Simulation summary

Crystal  Symmetry  System  measured  Method  Remark  Result
NiPd3 (001)  No. 15  8.8 Å thick film  -  DFT-PBEsol  -  DOS near EF (about ±0.2 eV) 1.656 states/eV per atom; spin polarisation near the Fermi level -65.53 %; maximum local spin moment 1.022 μB
AgCoSi2  No. 26  -  -  DFT-PBEsol  -  a 3.343 Å; b 6.101 Å; cell length c 5.384 Å; volumetric mass density 6.743 g/cc; mean nearest-neighbour (NN) spacing 2.322 Å; Si–neighbour distance averaged over the 2 closest atoms 2.267 Å
ordered SnS0.5Se0.5  No. 38  -  -  rev-vdW-DF2  doubtful: the k-points may have missed a band edge, or a crossing of bands  hole eff. mass (directional harmonic avg.) 0.113 mₑ
HfGeO4  Cmmm  -  HfGeO4 (I41/a): volume 10.34 Å³/atom (diffraction)  PET-OMat-S (machine-learned potential)  -  average volume per atom 11.3 A^3/atom
ordered Zr0.5Ti0.5O2 (100)  No. 12  15.4 Å thick film  -  DFT-PBEsol  -  conduction band minimum below the vacuum level 4.19 eV
HgSbTe2 (11-20)  No. 187  7.7 Å thick film  -  DFT-PBE  -  work function Φ 4.51 eV
ordered NiGe0.5Si0.5  No. 26  -  -  DFT-PBE  -  a 3.453 Å; b 5.728 Å; cell length c 5.247 Å; volumetric mass density 6.979 g/cc; mean nearest-neighbour (NN) spacing 2.316 Å; minimum atomic pair distance r_min 2.289 Å
AsBiF2N2  No. 15  free-standing 2D crystal, 1 monolayer  -  HSE06@PBE  -  conduction band minimum below the vacuum level 3.37 eV
ordered ZrGe0.5Si0.5O4  No. 82  neutral vacant oxygen site (VO) (next to 1 Ge), 24-atom cell, chemical potentials of the pure elements  -  RPBE  doubtful: it includes the strain energy of another functional's geometry  formation energy E_f 3.25 eV
ordered AlSb0.6P0.2As0.2  No. 1  -  -  MACE-MPA-0 (machine-learned potential)  -  average volume per atom 26.2 A^3/atom
MgZr  No. 166  -  -  PET-OMat-S (machine-learned potential)  -  formation energy 0.07 eV/atom
CN2VW2 (010)  No. 38  8.5 Å thick film  -  r²SCAN+rVV10  -  work function Φ 4.65 eV
ScNbCo2Sb2  R3m  (11-20) surface, 4.2 Å film  -  DFT (LDA)  -  surface energy γ 1.94 J m-2
ordered GaP0.4As0.6 (11-20)  No. 160  3.9 Å thick film  -  PBEsol+D3  -  ionisation energy 5.27 eV
SnSi2Ge3  I-4m2  (100) surface, 8.1 Å film, hydrogen-capped  -  PET-MAD-S 1.6 (machine-learned potential)  -  surface energy referenced to the bulk and molecular H2 0.354 J m-2
GaAl3PSb3  Cm  -  -  PET-MAD-S 1.6 (machine-learned potential)  -  G_Hill 31.49 GPa; VRH-averaged elastic modulus E 79.52 GPa; isotropic Poisson ratio (VRH) 0.263; HV (empirical estimate) 4.755 GPa; longitudinal wave velocity of the polycrystalline aggregate 4.814 km/s; transverse acoustic velocity vT in polycrystalline form 2.732 km/s
AgIrSi2  No. 31  neutral vacant iridium site (VIr), 32-atom cell, chemical potentials of the pure elements  -  DFT-r2SCAN  doubtful: it includes the strain energy of another functional's geometry  formation energy E_f 1.78 eV
AgCuNiSn  F-43m  (110) surface, 6.7 Å film  -  DFT-PBE  -  work function Φ 4.57 eV
antifluorite lithium selenide (111)  -  13.7 Å thick film  -  DFT-HSE06  -  calculated E_gap 4.02 eV
Ge3SSeTe (11-20)  No. 156  7.9 Å thick film  -  DFT-r2SCAN  -  calculated lowest direct bandgap 1.323 eV
Li4SnGe3N4O4  P1  -  -  MACE-MPA-0 (machine-learned potential)  -  average volume per atom 11.9 A^3/atom
ordered In0.5Ga0.25Al0.25N  No. 82  neutral vacant aluminum site (VAl), 32-atom cell, chemical potentials of the pure elements  -  DFT-PBEsol  -  formation energy E_f 9.55 eV
B3N2As  C2/m  (100) surface, 16.2 Å film  -  DFT-PBE  -  work function Φ 4.76 eV
NbSSe  No. 164  free-standing 2D crystal, 1 monolayer  -  PET-OMat-S (machine-learned potential)  doubtful: it includes the strain energy of another functional's geometry  formation energy -0.93 eV/atom